Computed values

1. Mn₂VF₆ (Pbcn): DFT (r2SCAN) volumetric mass density 4.03 g cm⁻³, ΔE vs. competing phases 7 meV atom⁻¹, cohesive energy 4.76 eV per atom
2. GeH2Br2 (C2/c): rev-vdW-DF2 theoretical smallest direct gap 3.28 eV
3. ZrIrP (Pnma): DFT (r2SCAN) mean atomic volume 15.4 Å³ per atom
4. BeFeF₅ (Cmc2₁): r²SCAN+U E_form -2.99 eV per atom
5. Mn₄NiZnB₄ (Pmm2): DFT (r2SCAN) mean atomic volume 9.3 Å³ per atom
6. ZrIr₃B₄ (P6₃/m): DFT-PBE mean atomic volume 11.1 Å³ per atom
7. Mg₂Rh₄H₁₁ (I4/mmm): DFT (r2SCAN) total magnetic moment per atom 0.00 μB per atom
8. Zn₂NCl (R3̄m): DFT (r2SCAN) total magnetic moment per atom 0.00 μB per atom
9. TiO₂ (Pnma): r²SCANh theoretical bandgap 4.50 eV; vs experiment: TiO2 (phase not stated): band gap = 3.2 eV
10. NiSn₃S₆ (C2/m): DFT (r2SCAN) largest atomic magnetic moment 1.33 μB, saturation magnetisation μ_0M_s 0.00 T, energy change from FM to the most stable non-FM ordering -78 meV per magnetic atom
11. Ba2HfGeO6 (Fm-3m): DFT-PBE mean atomic volume 13.5 Å³ per atom
12. YB3O6 (R3): DFT (r2SCAN) K0 181 GPa
13. Gd₃MnI₃ (P2₁/m): DFT-PBE total magnetic moment per atom 0.00 μB per atom
14. RbAuO₂ (Cmcm): DFT-PBE E_form -0.81 eV per atom
15. Cs₃La₃Sb₄ (I4̄3d): HISS HISS-predicted energy gap 1.26 eV, theoretical HISS minimum direct gap minus fundamental gap 0.20 eV
16. MgSe (P42/mnm): DFT (r2SCAN) volumetric mass density 3.13 g cm⁻³, ΔE vs. competing phases 30 meV atom⁻¹, cohesive energy 3.56 eV per atom; vs experiment: MgSe (phase not stated): cohesive energy = 662 kJ/mol (heats of formation); MgSe (rock salt, Fm-3m): density = 4.2 g/cm³
17. TiMn3P2 (P21/m): DFT (r2SCAN) mean atomic volume 12.8 Å³ per atom
18. Ta₃OsCu₂Si₃ (Amm2): DFT-PBE mean atomic volume 14.5 Å³ per atom
19. CsB₃O₅ (Cc): hybrid DFT (HSE06) theoretical smallest direct gap 7.19 eV; vs experiment: CsB3O5 (P212121): optical gap = 7.42 eV (absorption edge)
20. Mg2Mn3Pt5 (P4/m): DFT (r2SCAN) volumetric mass density 13.13 g cm⁻³, cohesive energy 4.96 eV per atom, DOS at the Fermi level 0.203 per eV per atom
21. Co₈Ni₃Cu₃ (P6̄m2): PBEsol+DMFT at 600 K with a fixed double counting, paramagnetic DMFT-calculated electronic gap of the paramagnet 0.0 eV, effective mass enhancement from dynamical mean-field theory 2.1, electronic specific heat coefficient γ per formula unit from dynamical mean-field theory 170.2 mJ/(mol K²), largest single-axis instantaneous local moment from dynamical mean-field theory 1.62 μB, largest long-lived local moment of the paramagnet along a single axis from dynamical mean-field theory 0.8 μB
22. LaPtAu (Pnma): r²SCAN+rVV10 DOS at the Fermi level 0.387 per eV per atom
23. Sr2NiReO6 (I4/m): r²SCAN+U volumetric mass density 7.03 g cm⁻³, ΔE vs. competing phases 8 meV atom⁻¹, DOS at the Fermi level 0.40 per eV per atom
24. SrI₂ (Fm3̄m): DFT (r2SCAN) mean atomic volume 43.3 Å³ per atom; vs experiment: SrI2 (Pbca): volume = 41.18 Å³/atom (diffraction)